{"formula": "Sn3ZrSSe7", "sg": "Cm", "xc": "rVV10", "formation enthalpy [eV per atom]": -0.6}
{"formula": "NbS", "sg": "#109", "xc": "DFT (PBEsol)", "atomic volume [Å^3/atom]": 15, "experiment": "NbS (P-6m2): volume 15.55 Å³/atom (diffraction)"}